First-principles data

With HSE06+D3, we obtain for B2 RhHo an average volume per atom of 18 Å³/atom. In the lab, RhHo (Pm-3m) shows a volume of 19.44 Å³/atom (diffraction). Calculations on aluminum arsenide with PBE0 yield a formation energy from the elements of -0.6 eV per atom. Experiment gives it a formation enthalpy of -27.8 kcal/mol (298 K). Calculations on A15 PbNb3 with PBE0 yield an average volume per atom of 19 Å³/atom. In experiments on it, the volume is 18.30 Å³/atom (diffraction). With r2SCAN+D4, we obtain for tantalum nickel sulfide in Cmcm a unit-cell parameter a of 3.421 Å, a lattice constant b of 12.334 Å and a lattice constant c of 15.128 Å. When Ta2NiS5 (Cmcm) is measured, a = 3.415, b = 12.146, c = 15.097 Å (orthorhombic, earlier experimental structure determination, on the paper's own axes). With revPBE+D3, we obtain for rutile germania a calculated band gap of 1.5 eV. In the lab, it shows a band gap of 4.68 eV (rutile). Calculations on zero-dimensional perovskite tetracesium lead hexabromide with revPBE (remark: the highest of several in any direction) yield a zone-centre longitudinal optic mode frequency of 112 cm⁻¹. Calculations on NaVSi2O6 in C2/c with AM05 yield a m_spin(V) of 1.47 μ_B. With RPBE, we obtain for Pb7O7BBr3 in C2/c (remark: it relaxed far from the starting structure) a unit-cell parameter a of 17.698 Å, a lattice constant b of 9.260 Å, a lattice constant c of 23.003 Å and a ∠(a, c) of 99.45 degrees. Calculations on AgPd(IO3)3 in P-1 with revPBE (remark: it relaxed far from the starting structure) yield a formation energy from the elements of -0.1 eV per atom. With LAK, we obtain for NaCl-type potassium bromide a unit-cell parameter a of 6.546 Å. Experimentally, it has a = 6.57 Å (cubic). With optB86b-vdW, we obtain for wurtzite CdS in P63mc a formation energy from the elements of -0.6 eV per atom. When it is measured, the formation enthalpy is -161.9 kJ/mol, or -0.839 eV/atom (greenockite, 298.15 K). Calculations on europium(II) fluoride in Fm-3m with LAK yield a magnetic moment per atom of 2.3 μB/atom. With DFT (PBE), we obtain for alpha-ThSi2-type lanthanum disilicide in I41/amd an average volume per atom of 22 Å³/atom. With r2SCAN0, we obtain for In2La2BaSe7 in Pbam a unit-cell parameter a of 12.209 Å, a lattice constant b of 13.030 Å and a lattice constant c of 4.208 Å. Calculations on CdEuGeSe4 in Ama2 with RPBE yield an average volume per atom of 30 Å³/atom. Calculations on SrCu2O2 in I41/amd with rVV10 yield a formation energy from the elements of -1.5 eV per atom. With BEEF-vdW, we obtain for alpha-quartz-type gallium arsenate in P3121 an average volume per atom of 15 Å³/atom. Experiment gives it a volume of 13.61 Å³/atom (173 K, diffraction). With DFT (r2SCAN), we obtain for Pb2NbO8Se2Cl in P21 an average volume per atom of 17 Å³/atom. In experiments on Pb2NbO8Se2Cl (P21), the volume is 16.40 Å³/atom (293 K, diffraction). Calculations on jalpaite (CuAg3S2) with DFT (PBEsol) yield a formation energy from the elements of 0.0 eV per atom. Calculations on D03 trimanganese silicide with vdW-DF3-opt2 (remark: in its own antiferromagnetic order) yield a magnetic moment per atom of 0.0 μB/atom. Calculations on HgBa2S5 in Pnma (geometry: r2SCAN-rVV10) with B3LYP yield a calculated E_g (direct) of 3.08 eV. With optB88-vdW, we obtain for L12 Pd3Fe in Pm-3m a magnetic moment per atom of 1.1 μB/atom. In the lab, it shows a saturation moment per atom of 1.09 μB (Cu3Au type, 0 K, ordered state). With hybrid DFT (HSE06), we obtain for tungsten oxytetrafluoride in P-1 (remark: it relaxed far from the starting structure) a formation energy from the elements of -2.6 eV per atom. When WOF4 (C2/m) is measured, the formation enthalpy is -1394.4 kJ/mol (298.15 K). With vdW-DF-cx, we obtain for CaGeO3 perovskite in Pnma an incompressibility of 181 GPa. In experiments on it, the bulk modulus is 194 GPa (orthorhombic perovskite, single crystal, high-pressure single-crystal X-ray diffraction). Calculations on GdAs in Fm-3m with revPBE yield an average volume per atom of 26 Å³/atom. Measurements on it find a volume of 25.08 Å³/atom (diffraction). Calculations on Heusler AlHfNi2 in Fm-3m with BEEF-vdW yield a unit-cell parameter a of 6.110 Å. Experiment gives AlHfNi2 (Fm-3m) a = 6.08 Å. With r2SCAN+D4, we obtain for PtMo in Pmma a unit-cell parameter a of 4.467 Å, a lattice constant b of 2.723 Å and a lattice constant c of 4.939 Å. As measured, it has a = 4.475, b = 2.729, c = 4.914 Å (on the paper's own axes). Calculations on calcite-type GaBO3 in R-3c with DFT (r2SCAN) yield a formation energy from the elements of -2.3 eV per atom. With revPBE+D3, we obtain for Sr2V3O18Se5 in Pnma a unit-cell parameter a of 16.663 Å, a lattice constant b of 10.717 Å and a lattice constant c of 9.087 Å. When it is measured, a = 16.921, b = 10.644, c = 9.059 Å (293 K, diffraction, on the paper's own axes). Calculations on A15 V3Si in Pm-3n with revPBE+D3 yield a single-crystal elastic constant C33 of 290 GPa, a single-crystal elastic constant C44 of 83.3 GPa and a single-crystal elastic constant C66 of 83.3 GPa. In the lab, V3Si (Pm-3n) shows a C44 of 77.1 GPa (single crystal, 77 K, ultrasonic). Calculations on avicennite (thallic oxide) (using the HSE06-relaxed structure) with G0W0@HSE06 yield a calculated E_g (direct) of 0.50 eV. Measurements on Tl2O3 (Ia-3) find a band gap of 1.6 eV (avicennite). With AM05, we obtain for B2 PdSc an average volume per atom of 17 Å³/atom. When it is measured, the volume is 17.69 Å³/atom (diffraction).